Simulation summary

Calculations on neutral Zn_{Hg} in ordered Hg0.5Zn0.5Te [P63mc] (supercell size: 32 atoms) with r2SCAN0 yield a theoretical largest gap near E_F of 1.782 eV and a theoretical occupied-unoccupied gap of 1.782 eV. Calculations on Co2NiS4 [I41/amd] with revTPSS yield an electronic DOS in a window of about ±0.4 eV centered on the Fermi energy of 0.501 states/eV per atom. With optB88-vdW, we obtain for YLa3N4 [Pm-3m] (remark: doubtful: it includes the strain energy of another functional's geometry) a formation energy from the elements of -1.60 eV/atom. Calculations on the (010) face of NbAlO4 [Pnc2] (6.9-Å-thick slab) with DFT-PBEsol yield an electron affinity of 4.73 eV. With PET-OMat-S (machine-learned potential), we obtain for Si2GeC [P-4m2] an isotropic shear modulus μ (Hill approximation) of 51.93 GPa, a Hill-averaged Young's modulus of 135.2 GPa, a ν_VRH of 0.302, a speed of sound (longitudinal, polycrystalline) of 6.931 km s⁻¹, a transverse wave speed c_T in a polycrystalline solid of 3.692 km s⁻¹ and a Debye characteristic temperature from elastic data of 494.2 K. With DFT (LDA), we obtain for a slab cut parallel to the (101) plane of Ni2SrAs2 (approximately 8 Å thick, indexed in the unit cell of the ordered structure) a workfunction of 4.63 eV. Calculations on the (001) face of CuMgAs [P4/nmm] (6.2-Å-thick slab) with DFT-PBEsol yield a mean nearest-neighbor separation of 2.644 Å, a z_max − z_min of the slab's atomic positions of 3.741 Å and a minimum atomic pair distance r_min of 2.605 Å. With DFT (LDA), we obtain for the (100) face of ordered PtGe0.5Si0.5 [Pmma] (7.3-Å-thick slab) a workfunction of 5.22 eV. Calculations on neutral V_{In} (site 1 of 2) in AlIn2ScO6 [R3] (relative to the pure elements, supercell of 40 atoms) with DFT-PBEsol yield a formation energy E_f of 8.25 eV. With DFT-r2SCAN, we obtain for Y4SbAsS3 [P-6m2] a mean atomic volume of 26.3 Å3/atom. With DFT-PBEsol, we obtain for Cl substituting for Br in PbFBr [P4/nmm] (1 in 8) a substitutional energy of -0.22 eV. With DFT-PBEsol, we obtain for Sc2AgTiN4 [P-6m2] a unit cell dimension a of 3.578 Å and a cell length c of 9.201 Å. Calculations on a neutral S-on-Se antisite in Mo2S3Se [P3m1] (24-atom cell) with HSEsol yield a theoretical largest gap near E_F of 1.244 eV and a theoretical occupied-unoccupied gap of 1.244 eV. When Mo2S3Se (alloy, P63/mmc) is measured, the optical gap is 1.79 eV (1 layer, photoluminescence). Calculations on the (0001) face of hcp Ir [P63/mmc] (11.1-Å-thick slab) with DFT-PBE yield a specific surface energy of 2.12 J m-2. Calculations on the (110) face of NbGaO4 [C2/m] (7.2-Å-thick slab) with DFT-PBE yield a valence band maximum below the vacuum level of 7.41 eV. With SevenNet-0 (machine-learned potential), we obtain for the (11-20) face of ordered Cd0.5Hg0.5S0.5Se0.5 [R3m] (8.6-Å-thick slab) a specific surface energy of 0.20 J m-2.